First-principles data

r2SCAN meta-GGA gives Al₂Ga₄N₅P [Cm] (at 4 GPa) a median ħω of optical transitions of 7.228 eV.
MACE-MPA-0 (machine-learned potential) predicts that AgPSe₂ [R3̄m] has an E_f of 0.1 eV atom⁻¹.
r2SCAN meta-GGA gives wurtz-kesterite FeAg₂SiS₄ (spins up-down-up-down) a magnetic moment of 0.0 μ_B/atom.
DFT (PBEsol) gives europium diselenide (EuSe₂) [P4/nmm] an a of 4.027 Å, a c of 8.581 Å, a density of 7.394 g/cm³, a nearest-neighbor distance averaged over all atoms of 2.902 Å and a shortest Eu–X distance (X any atom) of 2.929 Å.
r2SCAN+D4 predicts that C₅H₄As₂O₃Se₂ [P1̄] (at 2 GPa) has an average volume per atom of 13 Å3/atom.
r2SCAN meta-GGA gives In₅Ru₄Fe [P4/mmm] (at 10 GPa) a magnetic moment of 0.3 μ_B/atom.
PET-MAD-S 1.6 (machine-learned potential) gives Sn₄Te₅S [C2/m] (remark: doubtful: it relaxed to a cell whose proportions differ from the given one's by over 8%) a modulus of rigidity (Hill average) of 13.21 GPa, an aggregate Young's modulus Y (VRH) of 34.23 GPa, a Poisson's ratio ν_H in the Hill approximation of 0.296, a v_L (polycrystal) of 2.752 km/s, a transverse acoustic velocity v_T in polycrystalline form of 1.482 km/s and a θ_D from the mean sound velocity of 155.8 K.
SevenNet-0+D3(BJ) (machine-learned potential) predicts that ZnCdH4F8 [F222] has an average volume per atom of 10 Å3/atom.
PBEsol+SOC gives DyCsO₂ [R3̄m] (on the lattice of RbDyO2) a largest on-site spin moment of 4.731 Bohr magnetons.
DFT (PBEsol) predicts that Hg₂Cd₂MgTe₅ [Imm2] has a theoretical bandgap energy of 0.3 eV.
HSE06 hybrid DFT predicts that La2Cu2O5 [Pbam] (+0.8% biaxial strain in the (100) plane) has an average volume per atom of 13 Å3/atom. As measured, unstrained La2Cu2O5 (Pbam) has a volume of 12.52 Å³/atom (296 K, diffraction).
r2SCAN meta-GGA predicts that ZnCu₂Ni₂ [R3̄m] has a DOS near E_F (about ±0.2 eV) of 0.712 states/eV per atom, a spin polarization near the Fermi level of -58.16 % and a largest on-site spin moment of 0.685 Bohr magnetons.
DD-RSH-CAM gives MgTlSbBr₆ [P312] a theoretical bandgap energy of 4.1 eV.
r2SCAN meta-GGA gives Al₂GaSc₃N₆ [Cm] a theoretical bandgap energy of 2.7 eV.
M06-SX gives Cu2HgSnSe4 [Amm2] a theoretical bandgap energy of 0.0 eV. In the lab, Cu2HgSnSe4 (tetragonal, I-42m) shows a band gap of 0.17 eV.
DFT-LDA gives Mg₅CdS₅Se [P3m1] (remark: doubtful: it includes the strain energy of another functional's geometry) an E_f of -1.3 eV atom⁻¹.
r2SCAN meta-GGA gives langasite-type Ca₃Ga₃Si₂TaO₁₄ an average volume per atom of 12 Å3/atom. In experiments on it, the volume is 12.34 Å³/atom (293 K, diffraction).
DFT-LDA predicts that Zn₄As₃P₅ [P1] (on the lattice of Cd4As3P5) has a theoretical bandgap energy of 1.1 eV.
PBEsol+D3 predicts that GaNaGeO₄ [I4̄] has a theoretical minimum direct energy gap of 3.314 eV.
r2SCAN+rVV10 gives MnMoAs [P4̄3m] a DOS near E_F (about ±0.4 eV) of 0.391 states/eV per atom and an energy relative to the F4̄3m ordering of 283.1 meV per atom.
r2SCAN meta-GGA gives AlCoPt [C2/m] a DOS near E_F (about ±0.2 eV) of 0.514 states/eV per atom, a spin polarization near the Fermi level of -39.38 % and a largest on-site spin moment of 1.767 Bohr magnetons.
rVV10 gives O1-nickel(IV) oxide [P3̄m1] (-1.6% uniaxial strain along [1-100]) (remark: doubtful: it relaxed to a cell whose proportions differ from the given one's by over 8%) an average electron effective mass of 0.75 m₀.
WC predicts that Li2HCl [R-3m] (+3% biaxial strain in the (0001) plane, other dimensions held) has a hole effective mass m_h* harmonically averaged over directions of 0.816 m₀, an energy relative to the unstrained structure of 6.051 meV per atom and a mean in-plane stress σ_∥ (positive = tensile) of 2.326 GPa.
r2SCAN meta-GGA predicts that NiMo₅Nb₆ [Immm] has a θ_D from the mean sound velocity of 398.1 K.
TM gives Heusler Co₂MnSi [Fm3̄m] (-1.2% biaxial strain in the (001) plane) an average volume per atom of 11 Å3/atom. Experimentally, unstrained Co2MnSi (Fm-3m) has a volume of 11.09 Å³/atom (diffraction).
MEAM (force field) gives Ni₂Fe₂Co₃ [Imm2] (at 15 GPa) an average volume per atom of 11 Å3/atom.
SCAN+rVV10 predicts that Fe6Cu3PdNi2 [P4/mmm] has a magnetic moment of 1.6 μ_B/atom.
r2SCAN meta-GGA predicts that TaFeSr₂O₆ [P4/mmm] has a DOS near E_F (about ±0.2 eV) of 0.144 states/eV per atom and a spin polarization near the Fermi level of -67.53 %.
PBEsol+DMFT predicts that MnFe3Co3Pt [Pmm2] has a theoretical bandgap energy of 0.0 eV.
HSE06 hybrid DFT predicts that VIn₃O₇ [R3m] (+2% biaxial strain in the (0001) plane) has an a of 8.840 Å, a c of 7.358 Å, a density of 5.076 g/cm³, a nearest-neighbor distance averaged over all atoms of 1.896 Å, a shortest In–neighbor distance in the first coordination shell of 2.061 Å and a longest center-to-vertex distance in the In coordination polyhedron of 2.282 Å.
PET-OMat-S (machine-learned potential) gives InSnP [I4mm] an E_f of 0.1 eV atom⁻¹.
rev-vdW-DF2 predicts that CuSnCd₂S₄ [Imm2] has an average volume per atom of 21 Å3/atom.